Simulation summary

Na4AuI2Cl (space group P-1)
functional: DFT-r2SCAN
ΔEf: -1.32 eV per atom

Ca3Ag3AsP2 (space group P-6, no. 174)
functional: DFT-PBEsol
lowest optical-branch frequency at the BZ center (negative for an imaginary mode): 74.52 1/cm

Sn4Si2TeSe (space group P-6m2, no. 187)
functional: MS1
ΔEf: 0.13 eV per atom

Rb2PdF3I (space group Amm2, no. 38)
functional: SevenNet-l3i5 (machine-learned potential)
remark: without LO-TO splitting
highest Γ-point phonon frequency: 415 1/cm

PbSn2ZnTe4 (space group Pmm2)
functional: mBEEF
theoretical band gap Eg: 0.00 eV

NbV2CrN4 (space group Cmmm, no. 65)
functional: optB88-vdW
DOS within ~0.2 eV of EF: 0.814 states/eV per atom
spin polarisation in the vicinity of the Fermi level: 0.97 %
largest local magnetic moment (spin contribution): 1.974 μB

SnO (space group I4/m, no. 87)
functional: r2SCAN+rVV10
mean atomic volume: 21.3 Å^3/atom
experimental value: SnO (P4/nmm): volume = 17.46 Å³/atom (diffraction)

C34H44 (space group P-1, no. 2)
functional: SCC-DFTB+LJ (tight binding)
theoretical lowest direct bandgap: 1.876 eV

Ce2CuRuSi2 (space group P-4m2, no. 115), ε_biax = -0.75% in the (001) plane
functional: DFT-r2SCAN
net spin moment: 0.45 Bohr magnetons per atom

H5NCl2 (space group Imm2, no. 44)
functional: HSE06+D3(BJ)
theoretical lowest direct bandgap: 6.897 eV

CdZnGeSe4 (space group I-4), -4.5% biaxial strain in the (001) plane, other dimensions held
functional: DFT-r2SCAN
theoretical lowest direct bandgap: 1.431 eV

GaIn5P3Sb3 (space group Pmm2, no. 25)
functional: DFT (LDA)
remark: doubtful: it includes the strain energy of another functional's geometry
ΔEf: -0.14 eV per atom

C3H6S (space group P2_1/c, no. 14)
functional: HSE06+D3(BJ)
theoretical band gap Eg: 3.01 eV

BaCaTi2O6 (space group Amm2, no. 38)
functional: DFT-r2SCAN
a-axis lattice constant: 7.818 Å
cell length b: 5.578 Å
length of lattice vector c: 5.617 Å
density: 5.004 g/cm3
average nearest-neighbor distance ⟨dNN⟩: 2.039 Å
shortest Ca–X distance (X in the first shell): 2.461 Å

Pb3O4 (space group P21/c)
functional: rVV10
density: 8.544 g/cm3
average nearest-neighbor distance ⟨dNN⟩: 2.228 Å
a-axis lattice constant: 8.353 Å
cell length b: 5.325 Å
length of lattice vector c: 6.041 Å
interaxial angle β in the conventional cell: 97.37 °
experimental value: Pb3O4 (tetragonal, P42/mbc): density = 8.92 g/cm³ (298 K)

TaFePt2 (space group I4/mmm, no. 139), up-up-down spin configuration
functional: DFT-PBEsol
DOS within ~0.4 eV of EF: 0.704 states/eV per atom
spin polarisation in the vicinity of the Fermi level: -13.09 %
largest local magnetic moment (spin contribution): 2.241 μB
energy relative to the FM-initialized state: 88.81 meV per Fe atom